CdZnS₂ (P4̄m2, no. 115), (110) in-plane biaxial strain of -0.5%; PBE; average volume per atom: 23 Å³/atom
TaMoS₂Se₂ (P3m1, no. 156), (0001) in-plane biaxial strain of +1.5%; PBE+D3(BJ); average volume per atom: 20 Å³/atom
SnSiO4 (Cmmm); LDA+U; average volume per atom: 10 Å³/atom
TiMnSi₂ (P2₁, no. 4), +0.5% uniaxial deformation along [001]; PET-OMat-S (machine-learned potential); average volume per atom: 13 Å³/atom
H2YGaO4 (Pm), -3% biaxial strain in the (001) plane; PBE; average volume per atom: 10 Å³/atom
TiTaNb₂Co₄ (Amm2, no. 38), +1.6% uniaxial deformation along [001]; r2SCAN; average volume per atom: 14 Å³/atom
YNiBO4 (Pnma); PBE+U; average volume per atom: 12 Å³/atom
LiRhCuBi (F4̄3m, no. 216); PBEsol; average volume per atom: 16 Å³/atom
FeGa₂Se₄ (I4̄2m, no. 121); PET-OMat-S (machine-learned potential); average volume per atom: 25 Å³/atom
Mg₂TiSiO₆ (R3, no. 146), (101̄0) in-plane biaxial strain of +0.8%; PBE; average volume per atom: 10 Å³/atom
Ta₂NbMoP₄ (P3m1, no. 156); r2SCAN; average volume per atom: 15 Å³/atom
TaW2N3 (P-3m1), at 9 GPa; PBEsol; average volume per atom: 10 Å³/atom
PbGe₇ (Pmm2, no. 25); PBE; average volume per atom: 26 Å³/atom
Fe₃TeO₆ (R3, no. 146); SevenNet-l3i5 (machine-learned potential); average volume per atom: 12 Å³/atom
Ti3AlC2 (P63/mmc); PBEsol; average volume per atom: 12 Å³/atom
InGaSe₂ (P4/mmm, no. 123); PBEsol+D3(BJ); average volume per atom: 22 Å³/atom
CaNb₂O₆ (Fm3̄m, no. 225); PBE+U; average volume per atom: 14 Å³/atom; vs measured: CaNb2O6 (Pbcn): volume = 12.41 Å³/atom (diffraction)
L21 AuAgZn₂, (001) in-plane biaxial strain of +2.4%; r2SCAN; average volume per atom: 16 Å³/atom; vs measured: unstrained AuAgZn2 (Fm-3m): volume = 15.60 Å³/atom (diffraction)
wurtzite CdTe (P63mc); PBE; average volume per atom: 36 Å³/atom; vs measured: CdTe (F-43m): volume = 34.01 Å³/atom (diffraction)
NbPBr (P-6m2); PBE+D3(BJ); average volume per atom: 20 Å³/atom
Ga₅P₂AsSb₂ (Cm, no. 8), -1.5% uniaxial deformation along [001]; PBEsol; average volume per atom: 23 Å³/atom
ZnCdIn4O8 (F-43m); BLYP; average volume per atom: 15 Å³/atom
LiNO₃ (R3̄c, no. 167); MACE-MPA-0 (machine-learned potential); average volume per atom: 10 Å³/atom
ilmenite-type NaNbO3 (R-3); SevenNet-0 (machine-learned potential); average volume per atom: 14 Å³/atom; vs measured: volume = 12.83 Å³/atom (diffraction)